When Br1 Cl2 I3 Y2 (space group P1) is calculated with HSE06+D3(BJ), the volume is 36 Å³/atom. We ran r²SCAN+rVV10 on Ge3 S5 Se5 Sn2 (space group P3m1) and found that its volume is 23 Å³/atom. We ran MS-PBEl on Al1 Co2 Si2 (space group P3̄m1) and found that its volume is 12 Å³/atom. As measured, Na3Sb (P63/mmc) has a volume of 29.48 Å³/atom (diffraction). We ran DFT (PBEsol) on cubic sodium antimonide and found that its volume is 26 Å³/atom. When Mg3NP (space group Pm-3m) is calculated with DFT (PBEsol), the volume is 14 Å³/atom. When hexagonal Pd₂Ge (ε_biax = +1% in the (0001) plane) is calculated with DFT (PBEsol), the volume is 15 Å³/atom. We ran r2SCAN meta-GGA on Cu1 Sc2 Sn1 (space group P4/mmm) and found that its volume is 20 Å³/atom. We ran Stillinger-Weber (force field) on Cd4 S1 Se4 Zn1 (space group R3m) and found that its volume is 26 Å³/atom. Experiment gives As1 Nb3 (P42/n) a volume of 17.22 Å³/atom (diffraction). We ran r2SCAN meta-GGA on As1 Nb3 (space group Pm3̄n) and found that its volume is 17 Å³/atom. When Cd1 Ru2 Sc3 (space group P4/mmm) is calculated with r2SCAN meta-GGA, the volume is 18 Å³/atom. When KRbAu2 (space group P4/mmm) is calculated with OFR2, the volume is 31 Å³/atom. We ran rVV10 on Ca1 Cl6 Pb2 (space group C2/m) and found that its volume is 29 Å³/atom. In the lab, unstrained SiC (R3m) shows a volume of 10.36 Å³/atom (diffraction). When silicon carbide (space group I2₁2₁2₁) (ε_biax = -1% in the (001) plane) is calculated with vdW-DF3-opt2, the volume is 11 Å³/atom. We ran r2SCAN meta-GGA on Ge1 Ti2 (space group I4/mmm) and found that its volume is 16 Å³/atom. When Ag1 Pd2 Pt1 (space group P4/mmm) is calculated with DFT (PBEsol), the volume is 15 Å³/atom. We ran PET-OMat-S (machine-learned potential) on C2 Cd1 N4 Sr1 (space group R3̄m) (superlattice period 1 + 1) and found that its volume is 16 Å³/atom.